VO(AsO4) (P21/c): calculated and measured properties

Volume: calculated: r2SCAN+rVV10 11.73 Å³/atom; DFT-r2SCAN 12.16 Å³/atom; PBE+U 13.88 Å³/atom | measured: 11.92 Å³/atom (298 K, diffraction)